Within SCAN, copper thiocyanate in Pbca is found to have a calculated least direct gap of 2.69 eV. Measurements on CuSCN (rhombohedral beta-CuSCN, R3m) find a smallest direct gap of 3.84 eV (film, UV-vis absorption).